{"compound": "MnLaSb2", "space_group": "P4/nmm, No. 129", "system": "in the unit cell of YMnSb2", "method": "r2SCAN", "density of states within about 0.2 eV of the Fermi level [states/eV per atom]": 0.807, "largest spin moment on one atom [μB]": 3.860}
{"compound": "CrTa2HfC3", "space_group": "R3m, No. 160", "system": "in the unit cell of HfTa2NbC3", "method": "BEEF-vdW", "density of states within about 0.2 eV of the Fermi level [states/eV per atom]": 0.572, "spin polarisation near the Fermi level [%]": -4.48, "largest spin moment on one atom [μB]": 2.096}
{"compound": "WV2Si6", "space_group": "C222, No. 21", "system": "uniaxially strained by -1% along [001]", "method": "r2SCAN", "density of states within about 0.2 eV of the Fermi level [states/eV per atom]": 0.395, "energy relative to the unstrained cell [meV/atom]": 1.606, "uniaxial stress, positive in tension [GPa]": -4.518}
{"compound": "dimanganese boride", "space_group": "I4/mcm, No. 140", "system": "uniaxially strained by -3% along [100]", "method": "LDA", "density of states within about 0.2 eV of the Fermi level [states/eV per atom]": 0.845}
{"compound": "Co3Ge2Se2", "space_group": "R-3m, No. 166", "method": "PBEsol", "density of states within about 0.2 eV of the Fermi level [states/eV per atom]": 0.666}
{"compound": "Pt3V", "space_group": "P63/mmc, No. 194", "system": "spin-paired calculation", "method": "r²SCAN+rVV10", "density of states within about 0.2 eV of the Fermi level [states/eV per atom]": 1.154, "energy relative to the ferromagnetic start [meV per V atom]": 100.2}
{"compound": "Re7V", "space_group": "P4/mmm, No. 123", "system": "in the unit cell of VW7", "method": "PBEsol", "density of states within about 0.2 eV of the Fermi level [states/eV per atom]": 0.966, "shear modulus (Hill average) [GPa]": 103.7, "Young's modulus (Hill average) [GPa]": 276.2, "elastic constant C11 [GPa]": 430.4, "elastic constant C12 [GPa]": 157.2, "elastic constant C13 [GPa]": 232.7}
{"compound": "GaCr6P", "space_group": "Pm-3, No. 200", "method": "HSE06", "density of states within about 0.2 eV of the Fermi level [states/eV per atom]": 0.473, "shear modulus (Hill average) [GPa]": 157.5, "Young's modulus (Hill average) [GPa]": 397.2, "elastic constant C11 [GPa]": 523.0, "elastic constant C12 [GPa]": 154.3, "elastic constant C44 [GPa]": 141.7}
{"compound": "NiPt2Fe", "space_group": "P4/mmm, No. 123", "system": "ε_biax = +1.5% in the (001) plane, all other strains zero", "method": "rMS-RPBEl", "density of states within about 0.2 eV of the Fermi level [states/eV per atom]": 0.673, "mean Fermi velocity [10⁵ m/s]": 4.016, "spin polarisation near the Fermi level [%]": -55.99, "largest spin moment on one atom [μB]": 3.379, "energy relative to the unstrained cell [meV/atom]": 8.950, "mean in-plane stress, positive in tension [GPa]": 7.277}
{"compound": "yttrium monosulfide", "space_group": "Fm-3m, No. 225", "system": "in the unit cell of LaS", "method": "r²SCAN+SOC", "density of states within about 0.2 eV of the Fermi level [states/eV per atom]": 0.539}
{"compound": "AlGaIr2Mn2Ti2", "space_group": "P-4m2, No. 115", "system": "in the unit cell of Ti2Mn2Co2GaAl", "method": "r2SCAN", "remark": "doubtful", "density of states within about 0.2 eV of the Fermi level [states/eV per atom]": 0.795, "spin polarisation near the Fermi level [%]": -37.69, "largest spin moment on one atom [μB]": 3.124, "orbital moment of the most magnetic element [μB]": 0.064}
{"compound": "Sr2Ni2As2N", "space_group": "C2/m", "system": "+1% uniaxial strain along [001]", "method": "r²SCAN+rVV10", "density of states within about 0.2 eV of the Fermi level [states/eV per atom]": 0.581}
{"compound": "Zr3S3Se2Te", "space_group": "P3m1, No. 156", "system": "ε_biax = +1.6% in the (0001) plane, all other strains zero", "method": "vdW-DF-C09", "density of states within about 0.2 eV of the Fermi level [states/eV per atom]": 0.226}
{"compound": "PdVTa", "space_group": "P4mm, No. 99", "system": "at p = 3 GPa", "method": "r²SCAN+rVV10", "density of states within about 0.2 eV of the Fermi level [states/eV per atom]": 0.859}
{"compound": "1T-palladium diselenide", "system": "uniaxially strained by -2.4% along [0001]", "method": "LDA", "density of states within about 0.2 eV of the Fermi level [states/eV per atom]": 0.398, "mean Fermi velocity [10⁵ m/s]": 5.791, "energy relative to the unstrained cell [meV/atom]": 2.256, "uniaxial stress, positive in tension [GPa]": -1.649}
{"compound": "Sn4Pt", "space_group": "Ccce, No. 68", "system": "uniaxially strained by +1% along [100], zero transverse strain", "method": "HSE12", "density of states within about 0.2 eV of the Fermi level [states/eV per atom]": 0.213, "energy relative to the unstrained cell [meV/atom]": 1.144, "uniaxial stress, positive in tension [GPa]": 1.581}
{"compound": "SnAg3Sr4", "space_group": "Pmm2, No. 25", "method": "r2SCAN", "density of states within about 0.2 eV of the Fermi level [states/eV per atom]": 0.673}
{"compound": "WV2SiGe5", "space_group": "P1, No. 1", "system": "uniaxially strained by -1.2% along [010]", "method": "r2SCAN", "density of states within about 0.2 eV of the Fermi level [states/eV per atom]": 0.451, "energy relative to the unstrained cell [meV/atom]": 1.908, "uniaxial stress, positive in tension [GPa]": -3.482}
{"compound": "CuPdLa2O6", "space_group": "R-3, No. 148", "system": "(0001) in-plane biaxial strain of +1%", "method": "mBEEF", "density of states within about 0.2 eV of the Fermi level [states/eV per atom]": 0.449, "energy relative to the unstrained cell [meV/atom]": 1.713, "mean in-plane stress, positive in tension [GPa]": 2.807}
{"compound": "RuNi2", "space_group": "P2/m, No. 10", "method": "PBEsol", "density of states within about 0.2 eV of the Fermi level [states/eV per atom]": 1.581, "spin polarisation near the Fermi level [%]": -7.91, "largest spin moment on one atom [μB]": 0.191}
{"compound": "TaCo2Al", "space_group": "Fm-3m", "method": "BLYP", "density of states within about 0.2 eV of the Fermi level [states/eV per atom]": 0.381, "mean Fermi velocity [10⁵ m/s]": 3.069, "spin polarisation near the Fermi level [%]": 27.29, "largest spin moment on one atom [μB]": 0.992, "experiment": "ordered moment = 0.75 μB (for Co)"}
{"compound": "Nb4Ru2Mo3", "space_group": "P-3m1", "method": "revTPSS", "density of states within about 0.2 eV of the Fermi level [states/eV per atom]": 0.662}
{"compound": "CaIrSn2", "space_group": "Cmcm", "system": "+4.5% shear strain between [010] and [001]", "method": "BEEF-vdW", "density of states within about 0.2 eV of the Fermi level [states/eV per atom]": 0.390}
{"compound": "Bi2SnHf6", "space_group": "P-62m, No. 189", "system": "uniaxially strained by +3% along [0001]", "method": "PBEsol", "density of states within about 0.2 eV of the Fermi level [states/eV per atom]": 0.375, "energy relative to the unstrained cell [meV/atom]": 6.370, "uniaxial stress, positive in tension [GPa]": 3.094}